DFT results

Within PBE, Rb2PtCl3Br3 (R3m, No. 160) is found to have a mean high-frequency relative permittivity of 3.344. CsKSnCl6 (F-43m, No. 216) was studied in PBE, where its mean high-frequency relative permittivity equals 2.740, its directionally averaged long-wavelength refractive index equals 1.655 and its refractive index difference n_e − n_o equals 0.000. Sc3Al2N5 (C2/m, No. 12) was studied in PBEsol, where its mean high-frequency relative permittivity equals 8.750. matlockite-type SrFCl (P4/nmm, No. 129) was studied in PBE, where its mean high-frequency relative permittivity equals 2.862, its directionally averaged long-wavelength refractive index equals 1.692 and its refractive index difference n_e − n_o equals -0.018. In the lab, it shows an electronic permittivity of 2.645 (along c) and a refractive index of 1.651 (tetragonal, at 589 nm, in the basal plane). Within PBEsol, SnGeSi2O8 (P1, No. 1) is found to have a mean high-frequency relative permittivity of 2.729 and a directionally averaged long-wavelength refractive index of 1.652. Within PBEsol, Ba2ZrTiO6 (Fm-3m, No. 225) is found to have a mean high-frequency relative permittivity of 5.681, a directionally averaged long-wavelength refractive index of 2.384 and a refractive index difference n_e − n_o of 0.000. Ca2PbO4 (dicalcium lead tetraoxide) (Pbam, No. 55) was studied in PBE, where its mean high-frequency relative permittivity equals 4.737 and its directionally averaged long-wavelength refractive index equals 2.176. BaSrZrTiO6 (Pmm2, No. 25) was studied in PBEsol, where its mean high-frequency relative permittivity equals 5.538 and its directionally averaged long-wavelength refractive index equals 2.353.